Computed values

compound	space group	case	experiment	theory	remark	result
Ba2CuAg	R3m	-	-	HSE06 hybrid DFT	-	atomic volume 40.3 A^3/atom
ordered CsYMg$_{0.5}$Zn$_{0.5}$Se$_3$	#38	-	-	r²SCAN+D3(BJ)-ATM+SOC	doubtful: it includes the strain energy of another functional's geometry	formation energy from the elements -1.76 eV/atom
KBiSe2	R3m	at 3 GPa	-	r2SCAN meta-GGA	-	lowest optical phonon frequency at Γ (imaginary shown as negative) 70.24 cm-1; mean electronic dielectric constant ε$_∞$ 8.205; n$_{avg}$ (long-wavelength limit, mean over directions) 2.864
Mo$_2$MgSi$_2$	#127	-	-	PET-OMat-S (machine-learned potential)	without LO-TO splitting	highest optical phonon frequency at Γ 502 cm-1
gallium-III	#139	-	Ga (Cmcm): volume = 18.63 Å³/atom (220 K, diffraction)	r²SCAN+SOC	-	atomic volume 17.9 A^3/atom
Cu$_6$Sc$_3$InMg$_2$	#71	-	-	DFT (PBEsol)	-	average DOS within approximately ±0.4 eV of the Fermi level 0.555 states/eV per atom; Voigt–Reuss–Hill shear modulus 44.18 GPa; VRH Young's modulus 114.9 GPa; maximum phonon frequency at Γ (simulation cell) 285.0 cm-1; ΔH$_{mix}$ relative to MgScCu$_2$ (Fm$\bar{3}$m) and InScCu$_2$ (Fm$\bar{3}$m) 2.356 meV/atom; Poisson's ratio from the Hill-averaged bulk and shear moduli 0.300
ordered In$_{0.25}$Ga$_{0.75}$Te$_{0.5}$S$_{0.5}$	#156	-	-	HSE12s	-	computed band gap E$_g$ 0.65 eV
TiSrN$_2$	#166	-	-	r2SCAN meta-GGA	-	formation energy from the elements -1.37 eV/atom